Hg2SeTe in P3m1
functional: Stillinger-Weber (force field)
volume: 30.8 Å³/atom

C15 lanthanum dialuminide
functional: DFT (PBEsol)
volume: 21.8 Å³/atom

Pt2TaSi in Pmc21
functional: PET-OMAD-S (machine-learned potential)
volume: 15.3 Å³/atom

TaVS5 in Pm, at 12 gigapascals
functional: DFT-LDA
volume: 15.1 Å³/atom

perovskite CaPdH3 in Pm-3m
functional: SevenNet-l3i5 (machine-learned potential)
volume: 10.4 Å³/atom

Ti3Mo5 in C2/m
functional: PET-MAD-S 1.6 (machine-learned potential)
volume: 15.9 Å³/atom

TiSn3S8 in R-3m
functional: DFT (PBEsol)
volume: 22.2 Å³/atom

ErRe2Fe10 in Immm
functional: DFT (PBE)
volume: 13.0 Å³/atom

LiH2N in I-4
functional: MACE-MPA-0+D3(BJ) (machine-learned potential)
volume: 7.8 Å³/atom
experiment: volume = 8.13 Å³/atom (diffraction)

Ge3SnZr2O9 in Cmmm, at 12 gigapascals
functional: DFT (PBEsol)
volume: 12.5 Å³/atom

TiMoSe2Te2 in P-6m2
functional: optB88-vdW
volume: 24.9 Å³/atom

CrFeAl2Ge2 in P-4m2, biaxial ε_∥ = +2%, (100) plane
functional: PET-OMat-S (machine-learned potential)
volume: 15.4 Å³/atom

LaH2F in P6/mmm, -1% [11-20] uniaxial strain
functional: MS2
volume: 17.3 Å³/atom

KRbMn2O3 in R-3m, at 3 gigapascals
functional: PET-OMat-S (machine-learned potential)
volume: 21.9 Å³/atom

312 MAX phase Ti3C2Ge
functional: DFT (PBE)
volume: 12.4 Å³/atom

2H-silicon carbide in P63mc, hexagonal wurtzite as starting point
functional: PET-MAD-S 1.6 (machine-learned potential)
volume: 10.4 Å³/atom
experiment: volume = 10.34 Å³/atom (diffraction)

Ge8Si7C in Cm, -0.8% [001] uniaxial strain
functional: GFN1-xTB (tight binding)
volume: 21.3 Å³/atom

Ta4Ti3C7 in Cm, biaxial ε_∥ = -1%, (001) plane
functional: SevenNet-0 (machine-learned potential)
volume: 10.7 Å³/atom

PbSiGe2 in Pmm2, +1.6% uniaxial strain along [100]
functional: DFT (PBE)
volume: 27.7 Å³/atom

boron nitride in F-43m, at 3 gigapascals
functional: PET-OMat-S (machine-learned potential)
volume: 5.9 Å³/atom
experiment: BN (F-43m) at ambient pressure: volume = 5.91 Å³/atom (diffraction)

Mg2PI in R3m
functional: PET-OMat-S+D3(BJ) (machine-learned potential)
volume: 28.9 Å³/atom

HfVO4 in P21212
functional: PET-OMat-S (machine-learned potential)
volume: 11.4 Å³/atom

CdZnTe2 in P3m1
functional: DFT (r2SCAN)
volume: 31.8 Å³/atom

Sr3AlAs3 in Cmce
functional: DFT (PBE)
volume: 29.3 Å³/atom
experiment: volume = 28.48 Å³/atom (200 K, diffraction)